| crystal | space group | system | method | result | measured |
|---|---|---|---|---|---|
| ClCsF₂ | Ibam | - | r2SCAN | D_calc 3.69 g/cc; cohesive energy per atom 2.76 eV per atom | - |
| ThCo2As2 | P4/nmm | - | r2SCAN | ΔH_f -0.77 eV per atom | - |
| YbPO4 | I41/amd | - | the Hubbard-I limit (on PBEsol, with multiplets scaled to measurement) | valence-band-to-4f charge-transfer energy 4.1 eV; Ln valence from DFT+Hubbard-I 3 | - |
| ScFe₂Ge₂ (scandium iron germanide) | Pbcm | - | r2SCAN | maximum local magnetic moment 2.53 μB; J_s 0.00 T; energy advantage of parallel spin alignment over the best alternative arrangement -157 meV per magnetic atom | - |
| olivine-type Al₂MgS₄ | - | - | HSEsol | ΔH_f -1.38 eV per atom | - |
| K₂HfI₆ (potassium hafnium iodide) | I4/m | - | r2SCAN | ion-clamped dielectric constant (r²SCAN) 4.09 | - |
| ReO₃ (rhenium oxide) | Pmmm | - | PBEsol | ΔH_f -1.70 eV per atom | ReO3 (Pm-3m): formation enthalpy -588.6 kJ/mol (Knudsen effusion with mass spectrometry) |
| Na₄LiF₅ (sodium lithium fluoride) | I4/mmm | - | r2SCAN | magnetization M 0.00 Bohr magnetons per atom | - |
| C₄F₂Pb | P1̄ | - | HSE06 | calculated bandgap 0.00 eV | - |
| LaIr₂AlSi (lanthanum iridium aluminum silicide) | I4mm | - | PBE | ΔH_f -0.96 eV per atom | - |
| MgO₆Sb₂Ti | R3 | - | HSE06 | calculated bandgap 3.35 eV | - |
| Ta₂MnSi₆ (tantalum manganese silicide) | C222 | - | PBE | ΔH_f -0.36 eV per atom | - |
| KLiBeTe2 | I-4m2 | - | r2SCAN+rVV10 | magnetization M 0.00 Bohr magnetons per atom | - |
| AsB₂P | P4̄m2 | - | r2SCAN | cell volume per atom 12.7 A^3/atom | - |
| CsLiWO₄ (cesium lithium tungsten oxide) | P6₃ | - | PBE | cell volume per atom 20.5 A^3/atom | - |
| CsRh₂P₂ (cesium rhodium phosphide) | I4/mmm | - | r2SCAN+rVV10 | magnetization M 0.00 Bohr magnetons per atom | - |
| MnMoO₄ (manganese molybdenum oxide) | Cmmm | - | r2SCAN+U | magnetization M 0.83 Bohr magnetons per atom | - |
| NaTlO₂ (sodium thallium oxide) | R3̄m | - | r2SCAN | position of the strongest Raman peak above 50 cm⁻¹ 223 cm-1; dS/dΩ of the strongest Raman line with ω > 50 cm⁻¹ 1080.6 10⁻⁹ per cm and steradian; combined scattering efficiency of all Raman peaks above 50 cm⁻¹ (longitudinal optical phonons omitted) 1947.0 10⁻⁹ per cm and steradian; integrated intensity of the strongest Raman peak relative to the total above 50 cm⁻¹ (LO modes excluded) 55 %; frequency of the highest optical mode at q = 0 neglecting LO–TO splitting 436 cm-1 | - |
| Mg₂PdO₄ (magnesium palladium oxide) | Imma | - | PBE | D_calc 4.61 g/cc; E_compound − E_competing phases -20 meV per atom; cohesive energy per atom 4.48 eV per atom | - |
| LiOsWO₆ (lithium osmium tungsten oxide) | P321 | compare: mixture | LDA against the same mixture | LDA decomposition energy (compound minus competing-phase mixture) 12 meV per atom | - |
| AgCuCl2 | R3m | - | r2SCAN+rVV10 | D_calc 4.97 g/cc; E_compound − E_competing phases 49 meV per atom; cohesive energy per atom 3.09 eV per atom | - |
| AgCuCl4 | P21/c | - | rev-vdW-DF2 | D_calc 4.02 g/cc; E_compound − E_competing phases 36 meV per atom | - |
| Ag₃CaMn₄O₁₂ (silver calcium manganese oxide) | Im3̄ | - | PBE | ΔH_f -1.29 eV per atom | - |
| CsCo₂H₄ (cesium cobalt hydride) | F4̄3m | - | r2SCAN | magnetization M 0.00 Bohr magnetons per atom | - |
| TlRhF₆ (thallium rhodium fluoride) | R3̄ | - | HSE06 | calculated bandgap 2.92 eV | - |
| TaRh intermetallic | P4/mmm | - | PBE | cell volume per atom 15.9 A^3/atom | - |
| SrCrAs₂ (strontium chromium arsenide) | P2₁/m | - | PBE | cell volume per atom 22.4 A^3/atom | - |
| Fr₂TlScCl₆ (francium thallium scandium chloride) | P2₁ | - | HSEsol | magnetization M 0.00 Bohr magnetons per atom | - |
| Rb8LaFe | P-3m1 | - | r2SCAN | cell volume per atom 72.8 A^3/atom | - |
| Pt₂IrSi (platinum iridium silicide) | C2/m | spin polarization neglected | r2SCAN | cell volume per atom 14.4 A^3/atom | - |
| Cl₃MnMoS | Pm | - | r2SCAN+U | cell volume per atom 22.9 A^3/atom | - |
| SSe₅Zr₂ | Pm | - | r2SCAN+rVV10 | ΔH_f -1.28 eV per atom | - |